Relaxed structures from a DFT study of In2O3 (Ia-3) with Se on 6.25% of the In sites (1.9×10²¹ cm⁻³); periodic array of neutral dopants, site beside 6 O, at the undoped r2SCAN lattice

They can include metastable forms, forms that only their symmetry keeps from distorting, and reference structures, such as a clean host or a free molecule. Many lattices were held, and may come from another functional.

A doped cell (In15SeO24), relaxed in r2SCAN on the undoped crystal's lattice:
{"group": "R3", "cell": {"a": 14.364, "c": 8.796}, "sites": [["In", "9b", 0.001, 0.4999, 0.9996], ["In", "9b", 0.0073, 0.768, 0.0286], ["In", "9b", 0.07, 0.1741, 0.6395], ["In", "9b", 0.1059, 0.4231, 0.6499], ["In", "9b", 0.1794, 0.107, 0.3539], ["O", "9b", 0.0013, 0.7263, 0.2689], ["O", "9b", 0.0021, 0.2671, 0.7431], ["O", "9b", 0.015, 0.4861, 0.7501], ["O", "9b", 0.0611, 0.9333, 0.8841], ["O", "9b", 0.0624, 0.163, 0.3883], ["O", "9b", 0.1457, 0.8075, 0.5766], ["O", "9b", 0.1657, 0.1018, 0.606], ["O", "9b", 0.1676, 0.0802, 0.1181], ["Se", "3a", 0, 0, 0.9845]]}

A doped cell (In15SeO24, net moment 0.9 μB), relaxed in r2SCAN on the undoped crystal's lattice:
{"group": "R-3", "cell": {"a": 14.364, "c": 8.796}, "sites": [["In", "9e", 0, 0.5, 0], ["In", "18f", 0.0111, 0.7708, 0.0225], ["In", "18f", 0.0717, 0.1768, 0.6451], ["O", "18f", 0.0003, 0.7288, 0.2638], ["O", "18f", 0.0075, 0.4809, 0.7556], ["O", "18f", 0.0634, 0.1632, 0.3902], ["O", "18f", 0.0745, 0.9167, 0.8872], ["Se", "3a", 0, 0, 0]]}

A doped cell (15 In, 24 O and 1 Se atoms), relaxed in r2SCAN on the undoped crystal's lattice:
40
Lattice="-5.0784 5.0784 5.0784 5.0784 -5.0784 5.0784 5.0784 5.0784 -5.0784" pbc="T T T"
In 2.859 5.164 -2.495
O 6.125 1.401 -1.355
O 4.086 3.647 -1.413
O 1.457 1.353 -1.083
O 3.693 6.412 -0.911
In 7.589 2.222 0.023
In 2.534 2.848 -0.029
In 5.081 5.064 -0.026
O 3.64 1.323 0.95
O 1.445 6.359 0.972
O 0.97 3.621 1.317
O 1.369 -1.08 1.442
O 6.373 0.932 1.401
O 3.743 4.093 1.417
O -1.338 6.128 1.408
O -1.155 1.572 1.453
In 5.071 2.503 2.173
In 0.056 7.596 2.208
In 2.873 -0.036 2.512
In 2.195 5.019 2.52
In 5.149 -2.527 2.865
In 0.005 2.543 2.887
O 1.34 0.949 3.61
O 6.266 3.444 3.59
O -1.274 4.149 3.644
O 6.433 -0.941 3.656
O 4.096 1.39 3.728
O 3.776 5.894 3.826
O 3.688 -1.407 4.077
O 1.458 3.713 4.103
In 2.537 2.165 5.035
Se 4.91 4.997 5.019
In 5.078 -0.012 5.075
In -2.515 2.861 5.089
In 0.012 5.064 5.069
O 3.697 3.905 5.918
O 1.403 -1.313 5.982
O 0.977 1.42 6.379
O -0.941 3.634 6.419
In 2.215 -0.03 7.603

A doped cell (15 In, 24 O and 1 Se atoms), relaxed in r2SCAN on the undoped crystal's lattice:
40
Lattice="-5.0784 5.0784 5.0784 5.0784 -5.0784 5.0784 5.0784 5.0784 -5.0784" pbc="T T T"
In 2.892 5.081 -2.546
O 6.018 1.376 -1.302
O 4.121 3.627 -1.312
O 1.416 1.371 -1.014
O 3.748 6.401 -0.988
In 7.596 2.19 0.004
In 2.473 2.911 -0.02
In 5.061 5.039 0.039
O 1.425 6.491 0.993
O 3.268 1.195 1.179
O -0.998 1.4 1.338
O 0.97 3.712 1.332
O 6.337 0.981 1.439
O 3.727 3.997 1.425
O -1.339 6.059 1.435
O 1.431 -0.789 1.465
In -0.017 7.573 2.239
In 5.096 2.551 2.286
Se 2.674 0.086 2.437
In 2.192 5.064 2.531
In -0.037 2.593 2.81
In 5.045 -2.508 2.864
O 1.427 0.968 3.382
O 6.437 -0.927 3.63
O -1.333 4.132 3.644
O 3.726 6.011 3.601
O 4.1 1.491 3.785
O 6.088 3.674 3.802
O 1.427 3.677 4.095
O 3.803 -1.487 4.291
In 5.054 0.022 5.046
In 2.583 2.23 5.099
In -2.486 2.85 5.051
In 0.03 4.995 5.105
O 1.409 -1.34 6.078
O 3.741 3.75 6.07
O 0.98 1.423 6.342
O -0.958 3.589 6.346
In 2.203 0.019 7.608
In -0.022 0.044 10.108

A doped cell (In15SeO24), relaxed in r2SCAN on the undoped crystal's lattice:
{"group": "C2", "cell": {"a": 14.364, "b": 10.157, "c": 10.157, "beta": 135.0}, "sites": [["In", "2a", 0, 0.4651, 0], ["In", "2b", 0, 0.0346, 0.5], ["In", "2b", 0, 0.5338, 0.5], ["In", "4c", 0.0288, 0.2519, 0.7742], ["In", "4c", 0.0301, 0.7518, 0.2787], ["In", "4c", 0.2459, 0.7512, 0.7422], ["In", "4c", 0.2469, 0.7515, 0.2439], ["In", "4c", 0.2469, 0.4952, 0.9667], ["In", "4c", 0.2492, 0.5027, 0.4647], ["O", "4c", 0.0955, 0.1054, 0.0122], ["O", "4c", 0.1078, 0.8835, 0.5101], ["O", "4c", 0.1085, 0.6194, 0.2029], ["O", "4c", 0.1085, 0.3819, 0.7036], ["O", "4c", 0.1196, 0.3449, 0.2603], ["O", "4c", 0.1206, 0.1563, 0.4849], ["O", "4c", 0.1236, 0.8454, 0.9766], ["O", "4c", 0.1247, 0.6525, 0.7645], ["O", "4c", 0.151, 0.6119, 0.5174], ["O", "4c", 0.1522, 0.3804, 0.0218], ["O", "4c", 0.1531, 0.1103, 0.7918], ["O", "4c", 0.1547, 0.8968, 0.2857], ["Se", "2a", 0, 0.9809, 0]]}

A doped cell (In15SeO24), relaxed in r2SCAN on the undoped crystal's lattice:
{"group": "R-3", "cell": {"a": 14.364, "c": 8.796}, "sites": [["In", "9e", 0, 0.5, 0], ["In", "18f", 0.0127, 0.7729, 0.0213], ["In", "18f", 0.0713, 0.1767, 0.6441], ["O", "18f", 0.0012, 0.2711, 0.7386], ["O", "18f", 0.01, 0.4822, 0.7525], ["O", "18f", 0.0633, 0.1647, 0.3915], ["O", "18f", 0.0703, 0.9238, 0.8852], ["Se", "3a", 0, 0, 0]]}
